Computed values

Task: estimate the revPBE result for RhPb [P6/mmm].
Answer: average volume per atom 22.0 Å^3/atom
Experimentally, RhPb (P6/mmm) has a volume of 20.61 Å³/atom (diffraction).

Task: estimate the r2SCAN+D3 result for tremolite (Ca₂H₂Mg₅O₂₄Si₈).
Answer: length of lattice vector a 9.779 angstrom, lattice parameter b 17.969 angstrom, lattice constant c 5.260 angstrom and β 104.87 °